DFT results

We ran PBEsol on a TiZrN2(11-20) slab (R-3m, no. 166) (film thickness 7.8 Å) (remark: doubtful) and found that its electronic density of states near the Fermi level (within about 0.2 eV) is 0.471 states/eV per atom.
We ran r²SCAN+rVV10 on Y4AgHg2In (R-3m) and found that its electronic density of states near the Fermi level (within about 0.2 eV) is 0.745 states/eV per atom.
When a GaRuZrMg(1 1 0) slab (F-43m, no. 216) (film thickness 9.1 Å) is calculated with PBEsol, the electronic density of states near the Fermi level (within about 0.2 eV) is 0.678 states/eV per atom.
When rock-salt CdTe (Fm-3m, no. 225) is calculated with LDA, the electronic density of states near the Fermi level (within about 0.2 eV) is 0.478 states/eV per atom and the mean magnitude of the group velocity on the Fermi surface is 5.617 10⁵ m/s.
We ran PBE on a Ni2YB2C(1 0 0) slab (I4/mmm, no. 139) (film thickness 5.3 Å) and found that its electronic density of states near the Fermi level (within about 0.2 eV) is 0.531 states/eV per atom.
When a tetragonal WSi2(0 0 1) slab (film thickness 15.7 Å) is calculated with PBE, the electronic density of states near the Fermi level (within about 0.2 eV) is 0.382 states/eV per atom.
We ran PBE+D3 on BiCuTeSe (Pmc2_1, no. 26) (remark: doubtful) and found that its electronic density of states near the Fermi level (within about 0.2 eV) is 0.118 states/eV per atom.
When MoTiN2 (P-3m1, no. 164) is calculated with LDA (remark: doubtful), the electronic density of states near the Fermi level (within about 0.2 eV) is 0.263 states/eV per atom.
As measured, AuTi (Pmma) has an ordered moment of 0.15 μB (for Ti, at 2 K, by neutron diffraction, on a polycrystal). When B19 AuTi martensite is calculated with r²SCAN, the electronic density of states near the Fermi level (within about 0.2 eV) is 0.678 states/eV per atom, the mean magnitude of the group velocity on the Fermi surface is 3.664 10⁵ m/s, the spin polarization around the Fermi energy is 32.25 % and the maximum atom-resolved spin moment is 0.817 μB.
We ran PW91 on a (110) slab of AlRh (roughly 8 Å in thickness, outermost Al sites occupied by Fe) and found that its electronic density of states near the Fermi level (within about 0.2 eV) is 0.661 states/eV per atom, its spin polarization around the Fermi energy is -23.05 % and its maximum atom-resolved spin moment is 3.218 μB.
When a MoN(11-20) slab (P6_3/mmc, no. 194) (film thickness 4.3 Å) is calculated with LDA, the electronic density of states near the Fermi level (within about 0.2 eV) is 0.460 states/eV per atom.
When a TiZrSi2(0 1 0) slab (P2_1/m, no. 11) (film thickness 7.4 Å) is calculated with r²SCAN, the electronic density of states near the Fermi level (within about 0.2 eV) is 0.528 states/eV per atom.
We ran WC on a zinc-blende FeN(1 1 0) slab (F-43m, no. 216) (film thickness 7.5 Å) and found that its electronic density of states near the Fermi level (within about 0.2 eV) is 0.559 states/eV per atom.
We ran PBEsol on a NiPtW(1 0 0) slab (Imm2, no. 44) (film thickness 5.4 Å) and found that its electronic density of states near the Fermi level (within about 0.2 eV) is 0.696 states/eV per atom.
When the (100) surface of LaScGe (I4/mmm) (4.3 Å film) is calculated with PBEsol, the electronic density of states near the Fermi level (within about 0.2 eV) is 1.231 states/eV per atom.
We ran PBEsol on TaHfSi (Amm2, no. 38) and found that its electronic density of states near the Fermi level (within about 0.2 eV) is 0.710 states/eV per atom.
When a NiCoSi2(0 0 1) slab (P2_1, no. 4) (film thickness 8.9 Å) is calculated with PBE, the electronic density of states near the Fermi level (within about 0.2 eV) is 0.509 states/eV per atom.
We ran PBE on θ-Al2Cu (I4/mcm) and found that its electronic density of states near the Fermi level (within about 0.2 eV) is 0.348 states/eV per atom.
We ran r²SCAN on the (1 1 0) facet of potarite (HgPd) (film thickness 12.7 Å) and found that its electronic density of states near the Fermi level (within about 0.2 eV) is 0.252 states/eV per atom.
When a NiAs-type SnPt(11-20) slab (P6_3/mmc, no. 194) (film thickness 4.1 Å) is calculated with revPBE, the electronic density of states near the Fermi level (within about 0.2 eV) is 0.551 states/eV per atom.
We ran PBEsol on a MoHfSi(0 1 0) slab (Pnma, no. 62) (film thickness 3.5 Å) and found that its electronic density of states near the Fermi level (within about 0.2 eV) is 0.804 states/eV per atom.
When NiCoFe (Imm2, no. 44) is calculated with PBEsol, the electronic density of states near the Fermi level (within about 0.2 eV) is 1.123 states/eV per atom, the mean magnitude of the group velocity on the Fermi surface is 2.480 10⁵ m/s, the spin polarization around the Fermi energy is -66.19 % and the maximum atom-resolved spin moment is 2.498 μB.
When a L12 PdFe3(1 1 1) slab (film thickness 8.5 Å) is calculated with r²SCAN+rVV10, the electronic density of states near the Fermi level (within about 0.2 eV) is 1.030 states/eV per atom, the spin polarization around the Fermi energy is -74.12 % and the maximum atom-resolved spin moment is 3.077 μB.
When GaAuS2 (R3m, no. 160) is calculated with revPBE+D3(BJ), the electronic density of states near the Fermi level (within about 0.2 eV) is 0.224 states/eV per atom.
We ran r²SCAN on a TiZrGeSi3(1 0 0) slab (C2, no. 5) (film thickness 10.9 Å) and found that its electronic density of states near the Fermi level (within about 0.2 eV) is 0.451 states/eV per atom.
When the (010) surface of Sb2Te3 (Immm) (6.2 Å film) is calculated with LDA (remark: doubtful), the electronic density of states near the Fermi level (within about 0.2 eV) is 0.435 states/eV per atom.
We ran r²SCAN+rVV10 on a 2D sheet of MoSTe (P3m1, no. 156) (layer count 4) (remark: doubtful) and found that its electronic density of states near the Fermi level (within about 0.2 eV) is 0.080 states/eV per atom.
We ran PBE+D3(BJ) on a (100) slab of BiAs (roughly 11 Å in thickness, outermost As sites occupied by P) and found that its electronic density of states near the Fermi level (within about 0.2 eV) is 0.174 states/eV per atom.
When SnAuLi (P6_3/mmc, no. 194) is calculated with PBE, the electronic density of states near the Fermi level (within about 0.2 eV) is 0.279 states/eV per atom.
When 2H-Ag is calculated with SCC-DFTB (tight binding), the electronic density of states near the Fermi level (within about 0.2 eV) is 0.354 states/eV per atom and the mean magnitude of the group velocity on the Fermi surface is 10.76 10⁵ m/s.
When a CoVSi(0 1 0) slab (Pnma, no. 62) (film thickness 3.6 Å) is calculated with r²SCAN (remark: doubtful), the electronic density of states near the Fermi level (within about 0.2 eV) is 0.752 states/eV per atom.
When a NiSrO2(0 0 1) slab (Cmcm, no. 63) (film thickness 5.6 Å) is calculated with PBEsol, the electronic density of states near the Fermi level (within about 0.2 eV) is 0.638 states/eV per atom, the spin polarization around the Fermi energy is -99.16 % and the maximum atom-resolved spin moment is 0.690 μB.